| Formula | Space group | Theory | Result | experiment |
|---|---|---|---|---|
| Ca3Al2P4 | C2/c | Boltzmann equation in r2SCAN | wave-like tunneling fraction of the lattice thermal conductivity at 300 K from the Boltzmann transport equation with r2SCAN 13.07 %; highest-to-lowest directional ratio of lattice thermal conductivity κ_l at 300 K obtained by solving the BTE with r2SCAN force constants 1.32; smallest principal value of the lattice thermal conductivity tensor at 300 K from the Boltzmann transport equation with r²SCAN 2.21 W m⁻¹ K⁻¹; ⟨Γ/ω⟩ (phonon BTE, r2SCAN, 300 K) 1.97 %; avg. lattice thermal conductivity (LTC) at 300 K with the r2SCAN meta-GGA 2.55 W m⁻¹ K⁻¹ | - |
| barium metatantalate | Cmcm, #63 | Boltzmann equation in r2SCAN | wave-like tunneling fraction of the lattice thermal conductivity at 300 K from the Boltzmann transport equation with r2SCAN 24.45 %; highest-to-lowest directional ratio of lattice thermal conductivity κ_l at 300 K obtained by solving the BTE with r2SCAN force constants 3.32; smallest principal value of the lattice thermal conductivity tensor at 300 K from the Boltzmann transport equation with r²SCAN 1.69 W m⁻¹ K⁻¹; ⟨Γ/ω⟩ (phonon BTE, r2SCAN, 300 K) 3.27 %; avg. lattice thermal conductivity (LTC) at 300 K with the r2SCAN meta-GGA 3 W m⁻¹ K⁻¹ | - |
| Ga₂SbSe₄ | P4/nnc, #126 | Boltzmann equation in r2SCAN+rVV10 | wave-like tunneling fraction of the lattice thermal conductivity at 300 K from the Boltzmann transport equation with r2SCAN 6.37 %; highest-to-lowest directional ratio of lattice thermal conductivity κ_l at 300 K obtained by solving the BTE with r2SCAN force constants 2.05; smallest principal value of the lattice thermal conductivity tensor at 300 K from the Boltzmann transport equation with r²SCAN 1.88 W m⁻¹ K⁻¹; ⟨Γ/ω⟩ (phonon BTE, r2SCAN, 300 K) 1.47 %; average lattice thermal conductivity at 300 K from the Boltzmann transport equation with r2SCAN 2.55 W m⁻¹ K⁻¹ | - |
| monticellite (calcium magnesium orthosilicate) | - | Boltzmann equation in r2SCAN | wave-like tunneling fraction of the lattice thermal conductivity at 300 K from the Boltzmann transport equation with r2SCAN 6.22 %; highest-to-lowest directional ratio of lattice thermal conductivity κ_l at 300 K obtained by solving the BTE with r2SCAN force constants 1.52; minimum over directions of the r2SCAN lattice thermal conductivity (LTC) at 300 K 5.09 W m⁻¹ K⁻¹; ⟨Γ/ω⟩ (phonon BTE, r2SCAN, 300 K) 1.55 %; average lattice thermal conductivity at 300 K from the Boltzmann transport equation with r2SCAN 6.84 W m⁻¹ K⁻¹ | thermal conductivity = 3.31 W/(m K) (polycrystal, 98.3% dense, 308 K, steady state on a machined disk) |
| SnGa₄Se₇ | Pc, #7 | Boltzmann equation in r2SCAN+rVV10 | wave-like tunneling fraction of the lattice thermal conductivity at 300 K from the Boltzmann transport equation with r2SCAN 21.56 %; highest-to-lowest directional ratio of lattice thermal conductivity κ_l at 300 K obtained by solving the BTE with r2SCAN force constants 1.92; smallest principal value of the lattice thermal conductivity tensor at 300 K from the Boltzmann transport equation with r²SCAN 0.47 W m⁻¹ K⁻¹; ⟨Γ/ω⟩ (phonon BTE, r2SCAN, 300 K) 3.32 %; average lattice thermal conductivity at 300 K from the Boltzmann transport equation with r2SCAN 0.66 W m⁻¹ K⁻¹; average lattice thermal conductivity at 300 K for a grain size of 20 nm (r2SCAN+rVV10) 0.405 W m⁻¹ K⁻¹ | - |
| In₅TlS₆ | P2₁/m, #11 | Boltzmann equation in r2SCAN+rVV10 | wave-like tunneling fraction of the lattice thermal conductivity at 300 K from the Boltzmann transport equation with r2SCAN 33.00 %; highest-to-lowest directional ratio of lattice thermal conductivity κ_l at 300 K obtained by solving the BTE with r2SCAN force constants 2.51; smallest principal value of the lattice thermal conductivity tensor at 300 K from the Boltzmann transport equation with r²SCAN 0.38 W m⁻¹ K⁻¹; ⟨Γ/ω⟩ (phonon BTE, r2SCAN, 300 K) 7.80 %; average lattice thermal conductivity at 300 K from the Boltzmann transport equation with r2SCAN 0.62 W m⁻¹ K⁻¹ | - |
| In₅AgTe₈ | P-42m, #111 | Boltzmann equation in r2SCAN | wave-like tunneling fraction of the lattice thermal conductivity at 300 K from the Boltzmann transport equation with r2SCAN 4.21 %; highest-to-lowest directional ratio of lattice thermal conductivity κ_l at 300 K obtained by solving the BTE with r2SCAN force constants 1.91; smallest principal value of the lattice thermal conductivity tensor at 300 K from the Boltzmann transport equation with r²SCAN 1.20 W m⁻¹ K⁻¹; ⟨Γ/ω⟩ (phonon BTE, r2SCAN, 300 K) 1.60 %; avg. lattice thermal conductivity (LTC) at 300 K with the r2SCAN meta-GGA 1.92 W m⁻¹ K⁻¹ | thermal conductivity = 1.08 W/(m K) (polycrystal, 295 K, laser flash) |
| AlTaO4 | Pbcn | Boltzmann equation in r2SCAN | wave-like tunneling fraction of the lattice thermal conductivity at 300 K from the Boltzmann transport equation with r2SCAN 5.53 %; highest-to-lowest directional ratio of lattice thermal conductivity κ_l at 300 K obtained by solving the BTE with r2SCAN force constants 2.04; smallest principal value of the lattice thermal conductivity tensor at 300 K from the Boltzmann transport equation with r²SCAN 6.89 W m⁻¹ K⁻¹; mean relative phonon linewidth at 300 K (r2SCAN) 1.2 %; avg. lattice thermal conductivity (LTC) at 300 K with the r2SCAN meta-GGA 11.2 W m⁻¹ K⁻¹ | AlTaO4 (C2/m): thermal conductivity = 3.9 W/(m K) (polycrystal, 94.5% dense, 298 K, laser flash with DSC heat capacity) |
| GaBiTeO₆ | P312, #149 | Boltzmann equation in r2SCAN | wave-like tunneling fraction of the lattice thermal conductivity at 300 K from the Boltzmann transport equation with r2SCAN 4.45 %; highest-to-lowest directional ratio of lattice thermal conductivity κ_l at 300 K obtained by solving the BTE with r2SCAN force constants 1.28; smallest principal value of the lattice thermal conductivity tensor at 300 K from the Boltzmann transport equation with r²SCAN 4.72 W m⁻¹ K⁻¹; ⟨Γ/ω⟩ (phonon BTE, r2SCAN, 300 K) 1.64 %; avg. lattice thermal conductivity (LTC) at 300 K with the r2SCAN meta-GGA 5.6 W m⁻¹ K⁻¹ | - |
| HfSiO4 | I41/amd | Boltzmann equation in r2SCAN | wave-like tunneling fraction of the lattice thermal conductivity at 300 K from the Boltzmann transport equation with r2SCAN 2.00 %; highest-to-lowest directional ratio of lattice thermal conductivity κ_l at 300 K obtained by solving the BTE with r2SCAN force constants 1.15; minimum over directions of the r2SCAN lattice thermal conductivity (LTC) at 300 K 19.34 W m⁻¹ K⁻¹; ⟨Γ/ω⟩ (phonon BTE, r2SCAN, 300 K) 1.00 %; average lattice thermal conductivity at 300 K from the Boltzmann transport equation with r2SCAN 20.31 W m⁻¹ K⁻¹ | thermal conductivity = 11 W/(m K) (polycrystal, 295 K) |
| ordered Ba₀.₂₅Sr₀.₇₅O | Pm-3m, #221 | Boltzmann equation in r2SCAN | wave-like tunneling fraction of the lattice thermal conductivity at 300 K from the Boltzmann transport equation with r2SCAN 8.00 %; highest-to-lowest directional ratio of lattice thermal conductivity κ_l at 300 K obtained by solving the BTE with r2SCAN force constants 1.00; smallest principal value of the lattice thermal conductivity tensor at 300 K from the Boltzmann transport equation with r²SCAN 4.01 W m⁻¹ K⁻¹; ⟨Γ/ω⟩ (phonon BTE, r2SCAN, 300 K) 5.70 %; avg. lattice thermal conductivity (LTC) at 300 K with the r2SCAN meta-GGA 4.01 W m⁻¹ K⁻¹ | - |
| strontium aluminate | P2₁/c, #14 | Boltzmann equation in r2SCAN | wave-like tunneling fraction of the lattice thermal conductivity at 300 K from the Boltzmann transport equation with r2SCAN 26.66 %; ⟨Γ/ω⟩ (phonon BTE, r2SCAN, 300 K) 1.96 % | - |